DFT results

formula; symmetry; theory; result; experimental value
Zn₂HgBr₆; C2/m, No. 12; r2SCAN+rVV10; "density 4.68 g/cm³; cohesive energy 2.24 eV/atom"; -
ThAl2C; P63/mmc; GGA-PBE; "density 6.42 g/cm³; energy above competing phases 154 meV/atom; cohesive energy 5.45 eV/atom; states at Fermi level 0.22 per eV per atom"; -
Sc4(SO4)5(S2O3); P1; r²SCAN; calculated band gap 3.77 eV; -
BiSrO₂Br; Cmcm, No. 63; r2SCAN+rVV10; volume 20.7 Å³/atom; volume 20.88 Å³/atom (diffraction)
ScLaSe₃; Cmcm, No. 63; r2SCANh; energy of formation -2.24 eV/atom; -
Sn₃IrRh₂Zr₃; P6̄2c, No. 190; r²SCAN; net moment 0.00 μB/atom; -
Co₃MnB; Pm3̄m, No. 221; r²SCAN; "largest atomic moment 3.86 μB; magnetisation 1.48 T; size of the spin polarisation at Fermi level 8 %; lead of parallel spins over the best other order 76.9 meV per magnetic atom"; -
brucite-type cadmium dihydroxide; -; r2SCAN+D3; volume 9.8 Å³/atom; Cd(OH)2 (Cm): volume 9.85 Å³/atom (diffraction)